Calculated properties

At the PET-MAD-S 1.6+D3(BJ) (machine-learned potential) level, AlScInN<sub>3</sub> (Imm2) shows an energy of formation of -1.17 eV per atom.

According to rev-vdW-DF2, Sn<sub>6</sub>N (P-31c) has an energy of formation of 0.21 eV per atom.

At the DFT (PBEsol) level, BaLaAlO4 (I4mm) shows an energy of formation of -3.20 eV per atom.

According to DFT (PBEsol), InAuSb<sub>2</sub> (P-4m2) has an energy of formation of 0.08 eV per atom.

According to DFT (PBE), Cr4Ga4Al13 (F-43m) has an energy of formation of -0.06 eV per atom.

According to DFT-LDA, ScTaSnAs (Pmmn) (remark: doubtful: it includes the strain energy of another functional's geometry) has an energy of formation of -0.43 eV per atom.

At the MACE-MPA-0 (machine-learned potential) level, Ti<sub>4</sub>Cr<sub>4</sub>CN<sub>7</sub> (Amm2) shows an energy of formation of -1.00 eV per atom.

According to SCAN, Mg<sub>3</sub>Ge (P6<sub>3</sub>/m) (remark: doubtful: it includes the strain energy of another functional's geometry) has an energy of formation of -0.09 eV per atom.

According to rev-vdW-DF2, ordered InSe<sub>0.75</sub>S<sub>0.25</sub> (P3m1) has an energy of formation of -0.52 eV per atom.

At the DFT (PBEsol) level, TiNbVN<sub>3</sub> (P-6m2) (P-6m2 atomic arrangement with 14% mixed pairs) (remark: doubtful: it includes the strain energy of another functional's geometry) shows an energy of formation of -1.37 eV per atom.

At the r2SCAN meta-GGA level, ZrNiSi<sub>2</sub> (Pmn2<sub>1</sub>) (remark: doubtful: it includes the strain energy of another functional's geometry) shows an energy of formation of -0.64 eV per atom.

In experiments on FeTe2 (ε, Pnnm), the formation enthalpy is -17.3 kcal/mol (298 K). According to r2SCAN meta-GGA, iron ditelluride (P6<sub>3</sub>/mmc) (remark: doubtful: it includes the strain energy of another functional's geometry) has an energy of formation of 0.03 eV per atom.

According to r2SCAN meta-GGA, Zn4HfSnO8 (P2/m) has an energy of formation of -2.14 eV per atom.

At the PET-MAD-S 1.6 (machine-learned potential) level, GaIn<sub>2</sub>B<sub>3</sub>Sb<sub>6</sub> (P3m1) shows an energy of formation of 0.29 eV per atom.

According to MACE-MPA-0 (machine-learned potential), ZrSiC<sub>2</sub> (P3m1) (P3m1 atomic arrangement with 38% mixed pairs) has an energy of formation of 0.04 eV per atom.

Experimentally, TiCu (P4/nmm) has a formation enthalpy of -22.25 kJ/mol (calorimetry). At the MACE-MPA-0 (machine-learned potential) level, B2 TiCu (Pm-3m) (P4/mmm before relaxation) shows an energy of formation of -0.05 eV per atom.